## Mg2Zn2S3Te (P3m1), neutral F interstitial, 32-atom cell
PBE0 results
remark: doubtful
calculated largest eigenvalue gap in the neighborhood of the Fermi level: 1.106 eV
total spin moment ms of the cell: 0.000 μB
largest local spin magnetic moment μ_spin: 0.000 μB

## thortveitite (Sc2Si2O7) (C2/m), La substituting for Sc, 1 in 6
DFT-HSE06 results
calculated largest eigenvalue gap in the neighborhood of the Fermi level: 6.504 eV
calculated occupied-unoccupied gap: 6.504 eV

## stillwellite-type PbBPO5, neutral vacancy on the O sublattice (V_O) (next to 1 P), supercell of 24 atoms
PBE0 results
calculated largest eigenvalue gap in the neighborhood of the Fermi level: 5.338 eV
calculated occupied-unoccupied gap: 5.338 eV

## Mg3Cd3S5Se (#6)
DFT-HSE06 results
calculated largest eigenvalue gap in the neighborhood of the Fermi level: 2.555 eV
calculated occupied-unoccupied gap: 2.555 eV

## Mo2VReTe8 (molybdenum vanadium rhenium telluride) (#44), neutral vacancy on the Te sublattice (v_Te) (site 3 of 4), supercell of 24 atoms
SCAN+rVV10 results
calculated largest eigenvalue gap in the neighborhood of the Fermi level: 0.223 eV
calculated occupied-unoccupied gap: 0.223 eV

## In6GaN7 (indium gallium nitride) (#148), Y replacing In (Y_In), 1 out of 12
HISS results
calculated largest eigenvalue gap in the neighborhood of the Fermi level: 2.323 eV
calculated occupied-unoccupied gap: 2.323 eV

## wurtz-stannite Ag2CdSiS4, Pt replacing Cd (Pt_Cd), 1 out of 4
DFT-HSE06 results
calculated largest eigenvalue gap in the neighborhood of the Fermi level: 1.174 eV
calculated occupied-unoccupied gap: 1.174 eV
lab value: undoped Ag2CdSiS4 (Pmn21): band gap = 2.56 eV (powder, diffuse reflectance)

## CaWO4 (C2/c), Sb substituting for W, 1 in 4
rSCAN results
calculated largest eigenvalue gap in the neighborhood of the Fermi level: 4.244 eV
calculated occupied-unoccupied gap: 0.000 eV

## ordered Mg0.5Cd0.5Se (#8)
DFT (LDA) results
calculated largest eigenvalue gap in the neighborhood of the Fermi level: 1.202 eV
calculated occupied-unoccupied gap: 1.202 eV

## wurtzite-stannite Cu2CdSiS4
PBE0 results
calculated largest eigenvalue gap in the neighborhood of the Fermi level: 3.035 eV
calculated occupied-unoccupied gap: 3.035 eV
lab value: band gap = 2.52 eV (powder, UV/Vis/NIR diffuse reflectance)

## anti-K2NiF4-type Ca4Bi2O, Se replacing O (Se_O), 1 out of 5
DFT-HSE06 results
calculated largest eigenvalue gap in the neighborhood of the Fermi level: 1.477 eV
calculated occupied-unoccupied gap: 1.477 eV

## orthorhombic perovskite ScAlO3, La replacing Sc (La_Sc), 1 out of 8
HLE16 results
calculated largest eigenvalue gap in the neighborhood of the Fermi level: 3.080 eV
calculated occupied-unoccupied gap: 3.080 eV

## CsGaSe2 (C2/c), In substituting for Ga, 1 in 8
DFT-HSE06 results
calculated largest eigenvalue gap in the neighborhood of the Fermi level: 3.365 eV
calculated occupied-unoccupied gap: 3.365 eV

## Sr2Bi2O7 (Imma), As substituting for Bi (site 1 of 2), 1 in 8
DFT-HSE06 results
calculated largest eigenvalue gap in the neighborhood of the Fermi level: 1.626 eV
calculated occupied-unoccupied gap: 1.626 eV

## Be2Y2SiO7 (P-421m)
DFT-HSE06 results
calculated largest eigenvalue gap in the neighborhood of the Fermi level: 7.002 eV
calculated occupied-unoccupied gap: 7.002 eV

## chalcopyrite CuGaSe2 (#122), Tl replacing Ga (Tl_Ga), Tl doping level: 10%
DFT-HSE06 results
calculated largest eigenvalue gap in the neighborhood of the Fermi level: 1.191 eV
calculated occupied-unoccupied gap: 1.191 eV
lab value: undoped CuGaSe2 (chalcopyrite, I-42d): band gap = 1.7 eV

## InGaSTe, neutral Te-on-S antisite in a sheet, 36-atom cell
DFT-HSE06 results
calculated largest eigenvalue gap in the neighborhood of the Fermi level: 2.400 eV
calculated occupied-unoccupied gap: 2.400 eV

## orthorhombic MgSiN2, Sb replacing Mg (Sb_Mg), Sb doping level: 12.5%
DFT-r2SCAN results
calculated largest eigenvalue gap in the neighborhood of the Fermi level: 1.028 eV
calculated occupied-unoccupied gap: 0.722 eV
lab value: undoped MgSiN2 (wurtzite-type superstructure, orthorhombic, Pna21): band gap = 5.6 eV (powder, X-ray absorption and emission spectroscopy)

## Ca6ZrSe8 (calcium zirconium selenide) (#225), neutral Zr antisite on the Ca site (Zr_Ca), supercell of 30 atoms
CAM-B3LYP results
remark: doubtful: the moment doesn't fit the electron count, so bands are partly filled on this k-mesh
calculated largest eigenvalue gap in the neighborhood of the Fermi level: 1.643 eV
calculated occupied-unoccupied gap: 0.000 eV
total spin moment ms of the cell: 1 μB
largest local spin magnetic moment μ_spin: 0.748 μB

## BiInO3 (R3c)
DFT-PBEsol results
calculated largest eigenvalue gap in the neighborhood of the Fermi level: 3.047 eV
calculated occupied-unoccupied gap: 3.047 eV

## CsMg2Cd2As3 (cesium magnesium cadmium arsenide) (#99), neutral vacancy on the Cs sublattice (V_Cs), supercell of 32 atoms
DFT-PBEsol results
calculated largest eigenvalue gap in the neighborhood of the Fermi level: 0.946 eV
calculated occupied-unoccupied gap: 0.000 eV

## Zn6S5Se (#8)
DFT-HSE06 results
calculated largest eigenvalue gap in the neighborhood of the Fermi level: 2.688 eV
calculated occupied-unoccupied gap: 2.688 eV

## K2Zn3O4 (potassium zinc oxide) (#15), S replacing O (S_O) (site 1 of 2), 1 out of 16
DFT-PBEsol results
calculated largest eigenvalue gap in the neighborhood of the Fermi level: 1.504 eV
calculated occupied-unoccupied gap: 1.504 eV

## Hg2Zn4STe5 (#8), neutral Hg antisite on the Zn site (Hg_Zn) (site 4 of 4), supercell of 36 atoms
TPSSh results
calculated largest eigenvalue gap in the neighborhood of the Fermi level: 0.858 eV
calculated occupied-unoccupied gap: 0.858 eV

## β-Lu2Si2O7, Ba replacing Lu (Ba_Lu), 1 out of 6
DD-r2SCANH results
calculated largest eigenvalue gap in the neighborhood of the Fermi level: 6.424 eV
calculated occupied-unoccupied gap: 1.268 eV
total spin moment ms of the cell: 1 μB
largest local spin magnetic moment μ_spin: 0.315 μB
lab value: undoped Lu2Si2O7 (C2/m): optical gap = 7.15 eV (10 K, exciton peak in synchrotron VUV luminescence excitation)

## BaO2 (Cmce)
HSE12s results
calculated largest eigenvalue gap in the neighborhood of the Fermi level: 4.632 eV
calculated occupied-unoccupied gap: 4.632 eV

## AgNCO (#11)
HSE06+D3(BJ) results
calculated largest eigenvalue gap in the neighborhood of the Fermi level: 4.475 eV
calculated occupied-unoccupied gap: 4.475 eV

## Sn2OF5 (#12)
HISS results
calculated largest eigenvalue gap in the neighborhood of the Fermi level: 4.286 eV
calculated occupied-unoccupied gap: 4.286 eV

## LiCd2AlSe4 (lithium cadmium aluminum selenide) (#82), Ni replacing Al (Ni_Al), 1 out of 5
sX-LDA results
remark: doubtful: the run may have ended in a false, metastable or unconverged electronic or spin state
calculated largest eigenvalue gap in the neighborhood of the Fermi level: 1.845 eV
calculated occupied-unoccupied gap: 0.228 eV
largest local spin magnetic moment μ_spin: 1.806 μB

## LiNbO3-type NiTiO3, Sb replacing Ni (Sb_Ni), 1 out of 8
TPSSh results
remark: not the ground state
calculated largest eigenvalue gap in the neighborhood of the Fermi level: 1.723 eV
calculated occupied-unoccupied gap: 0.000 eV
total spin moment ms of the cell: 13 μB
largest local spin magnetic moment μ_spin: 1.627 μB

## TaIrSi (tantalum iridium silicide) (#216), Ru replacing Ir (Ru_Ir), 1 out of 16
DFT-HSE06 results
calculated largest eigenvalue gap in the neighborhood of the Fermi level: 1.315 eV
calculated occupied-unoccupied gap: 0.000 eV

## MgVO3 (magnesium vanadium oxide) (#63), Al replacing vanadium (Al_V), 1 out of 8
DFT-PBEsol results
remark: doubtful: the cell's symmetry or starting geometry may have kept it from a lower structure
calculated largest eigenvalue gap in the neighborhood of the Fermi level: 0.729 eV
calculated occupied-unoccupied gap: 0.019 eV